Simulation summary

crystal; space group; case; lab value; functional; remark; calculated energy band gap [eV]
trigonal SiGe5C2; P3m1; -; -; r2SCAN+rVV10; -; 0.00
orthorhombic barium zinc fluoride; Cmc21; under uniaxial strain of +1% in the [100] direction; -; HSE06@PBE; -; 7.12
rhombohedral CdZnTe2; R3m; (0001) biaxial strain, ε = -0.75%; -; AM05; -; 0.74
orthorhombic ScPb2NbO6; Pmm2; under +1.5% shear between [010] and [001]; unstrained ScPb2NbO6 (alloy, Pm-3m): band gap 3.2 eV (optical absorption edge); DFT (PBE); doubtful: the cells may differ in a second way, such as a distortion that only some of them made, so their differences needn't come from the stated change; 2.44
monoclinic CdPTe3; C2/m; (001) biaxial strain, ε = -4.5%; -; PBEsol+D3(BJ); -; 0.00
rhombohedral GaAl3O6; R32; -; GaAl3O6 (alloy, R-3c): band gap 7.88 eV (film, XPS energy-loss onset); DFT (r2SCAN); -; 5.28
trigonal Mg2CdZnO4; P3m1; (11-20) biaxial strain, ε = +3.6%; -; DFT (PBE); -; 0.65
orthorhombic calcium fluoride; Pnma; -; CaF2 (Fm-3m): band gap 12.0 eV (298 K); vdW-DF; -; 7.62
anatase HfO2; I41/amd; -; HfO2 (phase not stated): band gap 5.65 eV (300 K); PBE0; -; 6.87
PbSnO2; -; two-dimensional (2D) nanosheet; -; HSE06@PBE; -; 3.31
trigonal C3Si; P3m1; -; -; HSE06@PBE; -; 2.06
Sb2O3; Fd-3m; +1% biaxial strain in the (001) plane; unstrained Sb2O3 (senarmontite, Fd-3m): band gap 4.2 eV; HSE06@PBE; -; 4.09
rhombohedral PZT 50/50; R3m; -; -; B3LYP; -; 4.18
hexagonal La2Ge; P63/mmc; lattice parameters set to Ca2Ge values; -; DFT (PBEsol); -; 0.00
BiIn3O6; R3; +2% biaxial strain in the (0001) plane, other dimensions held; -; DFT (LDA); -; 1.61
cubic lanthanum nitride; Fm-3m; lattice parameters set to TmN values; -; SCAN; -; 0.00
tetragonal HZO; P-4m2; uniaxial ε_[001] = -1.5%, ε_⊥ = 0; -; DFT (LDA); -; 3.99
trigonal CdCuSSe; P3m1; P = 4 GPa; -; DFT (r2SCAN); -; 0.00
monoclinic In2GeSiO7; Cm; (010) biaxial strain, ε = -2.4%; -; PBE0@PBE; -; 4.82
hexagonal Li2Ga; P-62m; lattice parameters set to Ag2Ga values; -; DFT (PBE); -; 0.00
trigonal NbMoS3Se; P3m1; (10-10) biaxial strain, ε = +1.2%; -; GFN1-xTB (tight binding); -; 0.00
Pt2Ti2GeSi3; Pm; -; -; DFT (PBEsol); -; 0.00
Al2SeS; P-6m2; -; -; GW (G0W0 from PBE); -; 2.20
hexagonal GeSiO4; P-6m2; -; -; hybrid DFT (HSE06); -; 6.33